First-principles data

| formula | symmetry | case | functional | volume [Å³ per atom] | experimental value |
|---|---|---|---|---|---|
| MgHg4S3Te2 | R3m | - | DFT (PBEsol) | 29 | - |
| Li2TlAsBr6 | #148 | - | DFT (PBEsol) | 30 | - |
| Zr4C5 | #87 | - | DFT (r2SCAN) | 14 | - |
| GaAlSb2 | #11 | - | DFT (PBEsol) | 29 | - |
| MgZnSe2 | #115 | +2.25% biaxial strain in the (001) plane | DFT (r2SCAN) | 25 | - |
| Li2Cu | #123 | - | MACE-MPA-0 (machine-learned potential) | 15 | - |
| Nb2WAl3 | R-3m | - | DFT (PBEsol) | 16 | - |
| Ti4PdAg | #65 | - | r2SCAN+rVV10 | 16 | - |
| BaLa2Fe | R3m | - | hybrid DFT (HSE06) | 37 | - |
| inverse Heusler Fe2NiGa | - | - | HSEsol | 12 | Fe2NiGa (Fm-3m): volume = 12.07 Å³/atom (diffraction) |
| In3Al2PAs4 | #160 | - | DFT (LDA) | 25 | - |
| Cs2MnF5 | #123 | - | MACE-MPA-0+D3(BJ) (machine-learned potential) | 24 | - |
| InAl2N3 | #119 | -0.5% biaxial strain in the (001) plane | DFT (r2SCAN) | 12 | - |
| Ta2NbWAg2 | #65 | - | MACE-MPA-0 (machine-learned potential) | 18 | - |
| Ga3Al3N2Sb4 | #156 | - | DFT (LDA) | 22 | - |
| PbPtS3Se | #12 | - | DFT (PBEsol) | 24 | - |